Calculated properties

We ran HSE on Lu2KF7 (Cmmm, orthorhombic) and found that its calculated bandgap energy is 8.6 eV. When IrLuF6 (R-3, rhombohedral) is calculated with HSE, the calculated bandgap energy is 4.6 eV. We ran r²SCAN on Li2AgAsSe4 (I-42m) and found that its mean atomic volume is 24 Å3/atom. We ran r²SCAN on Pd4CoRb (Cmmm, orthorhombic) and found that its magnetic moment per atom is 0.0 Bohr magnetons per atom. We ran r2SCAN+rVV10 on SnBi2Te4 (R-3m, rhombohedral) and found that its density is 7.29 g/cm^3 and its cohesive energy is 2.93 eV/atom. In the lab, SnBi2Te4 (R-3m) shows a density of 7.49 g/cm³ (trigonal, calculated from lattice parameters). When ZnIrU (P-62m, hexagonal) is calculated with r²SCAN, the density is 14.64 g/cm^3, the cohesive energy is 5.22 eV/atom and the density of states at the Fermi level is 1.13 per eV per atom. When TlBCl4 (I41/amd, tetragonal) is calculated with r²SCAN, the mean atomic volume is 29 Å3/atom. We ran r2SCAN+U on Fe2MnLi3F12 (P21/c, monoclinic) and found that its transport spin polarization for the optimal current direction is 0.0 %, its maximum altermagnetic spin splitting is 0.00 eV, its mean altermagnetic spin-splitting energy ⟨ΔE⟩ is 0.000 eV and its energy of the lowest non-altermagnetic order relative to the lowest altermagnetic order is -0.3 meV per magnetic atom. When CuCs2Sb (P42/m, tetragonal) is calculated with r²SCAN, the ΔE_f is -0.4 eV/atom. We ran GGA-PBE on CaSiB2O6 (I-42d, tetragonal) and found that its magnetic moment per atom is 0.0 Bohr magnetons per atom. When Ag3Sb (Cmcm, orthorhombic) is calculated with r²SCAN, the mean atomic volume is 20 Å3/atom. Measurements on Ag3Sb (Pmm2) find a volume of 18.69 Å³/atom (diffraction). When CsSbF6 (R-3) is calculated with r2SCAN+rVV10, the ΔE_f is -2.8 eV/atom. We ran HSEsol on AuKS (Cmcm, orthorhombic) and found that its magnetic moment per atom is 0.0 Bohr magnetons per atom. We ran GGA-PBE on TiCl3 (R32, rhombohedral) and found that its magnetic moment per atom is 0.0 Bohr magnetons per atom. When columbite-type Ta2MnO6 is calculated with r2SCAN+U, the calculated bandgap energy is 3.2 eV. We ran r²SCAN on LiSrF3 (Pm-3m) and found that its calculated bandgap energy is 8.1 eV.